Computed values

SrTlSCl (space group R3m), neutral chlorine vacancy, 28-atom supercell by r²SCAN+rVV10 => mean outward shift of the defect site's first shell of neighbours 0.008 Å, largest shift of a host atom 0.066 Å
Hf3Te (space group P1), neutral hafnium vacancy (next to 10 Hf and 3 Te), 32-atom supercell by HSE06 => density of states within about 0.4 eV of the Fermi level 0.534 states/eV per atom
Ag3AuSn4 (space group Cmce) by PBEsol => volume 22.5 Å³ per atom
Sc2AsO (space group R-3m) by MS-B86bl => density of states within about 0.4 eV of the Fermi level 0.374 states/eV per atom
SnGeS3 (space group P2_1/c), freestanding sheet, 2L by r2SCAN => electron affinity 3.77 eV
CsRb3Pd2Se4 (space group Cm) by HSE06 => elastic Debye temperature 171.3 K
Zr3As2, (001) surface slab, about 10 Å thick, with titanium in place of the outermost zirconium by r2SCAN => density of states within about 0.2 eV of the Fermi level 0.610 states/eV per atom, spin polarisation near the Fermi level 2.09 %, largest spin moment on one atom 0.691 μB
Fe4Pt4Ni (space group I4/mmm) by MACE-MPA-0 (machine-learned potential) (remark: without LO-TO splitting) => top optical phonon 213 cm⁻¹
Fe3Ge (space group Fm-3m) by r2SCAN => volume 11.9 Å³ per atom [measured: Fe3Ge (P63/mmc): volume = 12.21 Å³/atom (diffraction)]
PtBr2I2 (space group C2/m), tellurium dopant on a bromine site, on 1 of 10 sublattice sites by r²SCAN0 (remark: doubtful) => calculated widest gap near the Fermi level 1.164 eV, calculated gap between filled and empty levels 1.164 eV
Y2FeAl4Ga2 (space group I4/mmm) by LDA (remark: doubtful: it includes the strain energy of another functional's geometry) => energy of mixing from Y2FeGa6 and Y2FeAl6 in the Fm-3m structure 4.648 meV/atom
LaSbO4 (space group C2/c), (001) surface, 4.1 Å film by r²SCAN+D4 => ionization potential 5.65 eV
BiAlO3 (space group Pnma), (100) surface, 10.8-Å-thick slab by SevenNet-l3i5 (machine-learned potential) => surface energy 0.86 J/m²
KCuS (space group Pnma), (001) surface, 12.4-Å-thick slab by r2SCAN => ionization potential 3.85 eV
rocksalt argentous fluoride, (001) surface, 12.2-Å-thick slab by LDA (remark: doubtful: it includes the strain energy of another functional's geometry) => surface energy 0.49 J/m²
Ga2AlSb3 (space group P6_3mc), neutral antimony vacancy (next to 3 Al and 1 Ga), 36 atoms per supercell, pure elements as reference by LDA (remark: doubtful: it includes the strain energy of another functional's geometry) => defect formation energy 3.52 eV
alpha′-Ag3In (space group Pm-3m), Pt substituting for In, 1 in 8 by r²SCAN+rVV10+SOC (remark: doubtful: it includes the strain energy of another functional's geometry) => substitution energy 0.09 eV
HgGeSe (space group P2_1/m), (010) surface, 4.0-Å-thick slab by HSE06 => calculated band gap 1.49 eV
Tl2SeCl2Br4 (space group I4/m) by LDA => mean electron mass 0.35 electron masses
CsHO (space group Pnma) by HSE06 => volume 19.4 Å³ per atom
V5WRu4 (space group P4/mmm), (110) surface, 8.5-Å-thick slab by r²SCAN+SOC => work function 4.76 eV
Ca2Pd3 (space group P4/mbm) by PBEsol => volume 20.1 Å³ per atom
BaCuSi2O6 (space group I4/mmm), neutral Si vacancy, 40-atom cell by PBEsol => calculated widest gap near the Fermi level 2.469 eV, calculated gap between filled and empty levels 0.000 eV
Ti2Pt9Pd (space group P4/mmm), Ag substituting for Pt (site 2 of 4), 1 in 18 by PBEsol => substitution energy 0.97 eV